We ran r2SCAN+rVV10 on PbAl2HfO6 (Amm2) and found that its volume is 11.0 Å³ per atom.
We ran HSE06 hybrid DFT on Mg2CoCu3O6 (Pm) (++− spin pattern) (remark: doubtful: the run may have ended in a false, metastable or unconverged electronic or spin state) and found that its largest spin moment on one atom is 2.595 μB.
When Cu3Ag2Sn (Amm2) (+1.2% [100] uniaxial strain) is calculated with PET-OMat-S (machine-learned potential), the energy relative to the unstrained cell is 0.237 meV/atom and the uniaxial stress, positive in tension is 0.417 GPa.
We ran HSE06 hybrid DFT on Mo2O2ICl7 (P1) and found that its theoretical band gap is 1.25 eV.
When BeZnSeTe (R3m) is calculated with PBEsol0, the theoretical band gap is 3.13 eV.
When Sc2InP (R-3m) is calculated with MACE-MPA-0 (machine-learned potential) (remark: without LO-TO splitting), the highest zone-center phonon frequency is 337 cm⁻¹.
We ran HSE06+BSE on ordered Mg0.5Cd0.5Te (Amm2) and found that its median energy of the optical transitions is 4.423 eV.
When Sn2TiO4 (P42/mbc) (+4.5% biaxial strain in the (001) plane) is calculated with PBE0, the theoretical band gap is 2.93 eV. In experiments on unstrained Sn2TiO4 (P42/mbc), the band gap is 1.5 eV (powder, surface photovoltage spectroscopy).
We ran r2SCAN+rVV10 on Ta2AuNiCu2In2 (P-4m2) and found that its density of states within about 0.2 eV of the Fermi level is 0.482 states/eV per atom.
When C4H6N6Se3 (C2/c) is calculated with r2SCAN+rVV10, the hole mass (harmonic mean over directions) is 1.839 m_e.
We ran CAM-B3LYP on MgVO3 (Cmcm) ((100) plane strained biaxially by +0.8%) and found that its largest spin moment on one atom is 1.007 μB.
We ran DFT (PBEsol) on Y4InS3 (I4/mmm) and found that its bulk modulus is 82 GPa.